DFT results

1. GaNbO4 (I-4m2): r2SCAN (remark: without LO-TO splitting) top zone-centre optical mode 679 cm^-1
2. delafossite silver indium oxide (R-3m), -3% uniaxial strain along [11-20], other dimensions held: HSE06 (remark: without LO-TO splitting) top zone-centre optical mode 637 cm^-1 [observed: unstrained AgInO2 (3-layer polytype, R-3m): highest zone-centre phonon = 614 cm⁻¹ (powder, Raman)]
3. HfSeH<sub>2</sub> (R3m), -2.25% biaxial strain in the (0001) plane, other dimensions held: vdW-DF3-opt1 (remark: without LO-TO splitting) top zone-centre optical mode 1516 cm^-1
4. KBiSSe (R3m): PET-OMAD-S (machine-learned potential) (remark: without LO-TO splitting) top zone-centre optical mode 222 cm^-1